According to r2SCAN+rVV10, Au₂Br₅I₃Tl₂ (space group P1, triclinic) ((001) biaxial strain, ε = +3%) has a volume of 36.0 Å³ per atom.
According to r2SCAN meta-GGA, MgCd4SeTe4 (space group Imm2) has a volume of 33.6 Å³ per atom.
According to r2SCAN meta-GGA, AgIn₂ (space group Fm3̄m, cubic) has a volume of 24.1 Å³ per atom. When AgIn2 (I4/mcm) is measured, the volume is 22.17 Å³/atom (diffraction).
At the DFT-LDA level, HfPt₃Se₁₀Sn (space group P3m1, trigonal) (at 1.5 GPa) shows a volume of 20.8 Å³ per atom.
At the OFR2 level, GeSi₂Sn (space group Fmm2, orthorhombic) shows a volume of 25.2 Å³ per atom.
At the PET-OMat-S (machine-learned potential) level, CGeSi₄ (space group Imm2, orthorhombic) shows a volume of 17.3 Å³ per atom.
According to r2SCAN meta-GGA, CdPb₃S₄ (space group Pmmm, orthorhombic) has a volume of 25.1 Å³ per atom.
At the r2SCAN meta-GGA level, Si₃Sn₅ (space group Cm, monoclinic) shows a volume of 29.1 Å³ per atom.